Computed values

PBEsol gives NiAuSn8 (C222) (remark: doubtful: it includes the strain energy of another functional's geometry) an enthalpy of formation of -0.15 eV/atom.
LDA predicts that TiSi (Cmmm) (remark: without LO-TO splitting) has a highest-frequency Γ mode without LO–TO splitting of 371 cm-1.
PBEsol predicts that K6CTe (P-6m2) (remark: doubtful) has a D(E) averaged from about 0.2 eV below to about 0.2 eV above EF of 0.425 states/eV per atom.
PBEsol predicts that TiPtNi2Si4 (Pm) has an average distance from the Ti site to its 16 nearest neighbors of 3.016 Å.
Measurements on HfO2 (monoclinic, P21/c) find a smallest direct gap of 5.61 eV (powder, 300 K, diffuse reflectance). revPBE predicts that rutile HfO2 (P42/mnm) has a computed lowest direct bandgap of 3.990 eV.
PBE0@PBE gives Ge2Ta2O7 (Fd-3m) (on the lattice of Sn2Ta2O7) a computed Eg of 4.44 eV.
PBE gives Fe2RuPb (Fm-3m) a D(E) averaged from about 0.2 eV below to about 0.2 eV above EF of 1.165 states/eV per atom, an average band velocity magnitude at EF of 2.890 10⁵ m/s, a spin polarisation near the Fermi level of -49.84 % and a max. atomic spin moment ms of 2.244 μB.
PBE predicts that K2LiOs2O6 (R-3) (-1.6% uniaxial strain along [0001]) has a total magnetic moment per atom of 0.09 μB/atom.
SCAN predicts that LiPdZn2 (Fm-3m) (at 5 GPa) has a V/N of 12.9 Å³/atom.
PET-OMat-S (machine-learned potential) gives YCrO3 (Pnma) (+1.5% biaxial strain in the (001) plane) (remark: not the ground state) a total energy per atom referenced to zero strain of 4.776 meV atom⁻¹ and a direction-averaged in-plane stress σip (positive for tension) of 4.458 GPa.
SevenNet-0 (machine-learned potential) gives InGaSb2 (F-43m) a vL (polycrystal) of 3.157 km s⁻¹, an aggregate shear-wave velocity VS of 1.549 km s⁻¹ and a Debye temperature ΘD from the average sound velocity of 161.0 K.
PET-OMAD-S (machine-learned potential) gives InGaSc2N4 (P3m1) an enthalpy of formation of -1.00 eV/atom.
In the lab, unstrained BaZrO3 (cubic perovskite, Pm-3m) shows a smallest direct gap of 4.86 eV (UV-visible transmittance). PBEsol gives cubic BaZrO3 (Pm-3m) (+2% biaxial strain in the (111) plane, other dimensions held) a computed lowest direct bandgap of 3.155 eV.
PET-MAD-S 1.6 (machine-learned potential) gives Pb5C4Ge (R3m) a softest optical mode frequency at q = 0 (negative if unstable) of 23.58 cm-1.
r2SCAN gives Li2NbSe2 (P-4m2) (P-4m2 order with 67% unlike pairs) a D(E) averaged from about 0.4 eV below to about 0.4 eV above EF of 0.820 states/eV per atom.
PBEsol gives HfNbN2 (P4/mmm) (+2% uniaxial strain along [100]) a computed Eg of 0.00 eV.
GFN1-xTB (tight binding) gives HfSi5N8 (I-4) (remark: doubtful: the cell is unstable against strain in DFT) a shear modulus (VRH average) of 66.26 GPa, a Young's modulus (Voigt–Reuss–Hill average) of 178.0 GPa, an elastic tensor component C11 of 252.5 GPa, an elastic tensor component C12 of 170.4 GPa, an elastic tensor component C13 of 152.8 GPa and an elastic tensor component C33 of 246.6 GPa.
LDA predicts that calcite-type GaBO3 (R-3c) (remark: doubtful: it includes the strain energy of another functional's geometry) has an enthalpy of formation of -2.48 eV/atom.
As measured, unstrained Mn2AlB2 (Cmmm) has a volume of 9.35 Å³/atom (diffraction). PET-OMat-S (machine-learned potential) gives Mn2AlB2 MAB phase (-0.5% uniaxial strain along [100]) a V/N of 9.0 Å³/atom.
MACE-MPA-0+D3(BJ) (machine-learned potential) predicts that Cd2SnGeO6 (R3) has a softest optical mode frequency at q = 0 (negative if unstable) of 66.77 cm-1.
PBEsol predicts that Co2PCl (P3m1) has a max. atomic spin moment ms of 1.780 μB.
PBEsol predicts that GaN (+1.2% biaxial strain in the (11-20) plane) has a perpendicular strain ε⊥ along the (11-20) normal of -0.714 %.
rev-vdW-DF2 gives Al3V3N8 (Pm) a computed Eg of 0.77 eV.
PBE predicts that Sc3YGa2N6 (Cm) has a me* of 0.30 m0.